WSi2 in Fm-3m was studied in LDA (VWN), where its N(E) within ~0.2 eV of EF equals 0.758 states/eV per atom. Within PW91, PtNi3Cu2Al4 in P3m1 is found to have a N(E) within ~0.2 eV of EF of 0.510 states/eV per atom. Within r2SCAN meta-GGA, WNbCN in Pm is found to have a N(E) within ~0.2 eV of EF of 0.473 states/eV per atom. Within AM05, Ti2SiGe in Pmmm (-3% [001] uniaxial strain) is found to have a N(E) within ~0.2 eV of EF of 0.573 states/eV per atom. FeB-type HfSi ((001)-plane biaxial strain: -1%) was studied in DFT (PBE), where its N(E) within ~0.2 eV of EF equals 0.234 states/eV per atom, its strain-induced change in total energy equals 3.527 meV atom⁻¹ and its average in-plane stress (σxx + σyy)/2 (tensile > 0) equals -3.310 GPa. Within RPBE, IrAgCu in P3m1 (with the lattice vectors of CoAgCu) is found to have a N(E) within ~0.2 eV of EF of 0.665 states/eV per atom. FeCoSi4 in R-3m (+2.4% [1-100] uniaxial strain) was studied in DFT (PBE), where its N(E) within ~0.2 eV of EF equals 0.595 states/eV per atom. Within DFT (PBEsol), Hg2AsI in R3m is found to have a N(E) within ~0.2 eV of EF of 0.091 states/eV per atom. KGeAsCl2 in P-6m2 (at 4.5 gigapascals) was studied in LAK, where its N(E) within ~0.2 eV of EF equals 0.781 states/eV per atom. Ti2Ta2Si3Ge in Pmm2 was studied in r2SCAN meta-GGA, where its N(E) within ~0.2 eV of EF equals 0.393 states/eV per atom. Within AM05+U, BeHgF3 in Pm-3m is found to have a N(E) within ~0.2 eV of EF of 0.342 states/eV per atom. Heusler FeCo2Ge (at 10 gigapascals) was studied in DFT (PBE) (remark: doubtful), where its N(E) within ~0.2 eV of EF equals 0.841 states/eV per atom and its spin polarisation near the Fermi level equals -55.31 %. Within PBE+D3(BJ), In2BiF in P4/nmm (-2.4% (001) biaxial strain, out-of-plane dimension fixed) is found to have a N(E) within ~0.2 eV of EF of 0.263 states/eV per atom, a strain-induced change in total energy of 7.745 meV atom⁻¹ and an average in-plane stress (σxx + σyy)/2 (tensile > 0) of -1.822 GPa. Within rev-vdW-DF2, a sheet of W2Mo2STe7 is found to have a N(E) within ~0.2 eV of EF of 0.259 states/eV per atom. antiperovskite MgCNi3 was studied in DFT-LDA, where its N(E) within ~0.2 eV of EF equals 0.853 states/eV per atom. NaCl-type HfC was studied in DFT (PBE), where its N(E) within ~0.2 eV of EF equals 0.137 states/eV per atom, its Hill shear modulus equals 188.8 GPa, its isotropic Young's modulus in the Voigt–Reuss–Hill (VRH) scheme equals 448.9 GPa, its elastic tensor component C11 equals 511.9 GPa, its elastic tensor component C12 equals 104.5 GPa and its elastic tensor component C44 equals 179.5 GPa. Measurements on it find a shear modulus of 179 GPa (ceramic, 298 K, self-bonded sintered compact), a Young's modulus of 460 GPa, a C11 of 500 GPa (B1 NaCl, 298 K), a C12 of 114 GPa (B1 NaCl, 298 K) and a C44 of 180 GPa.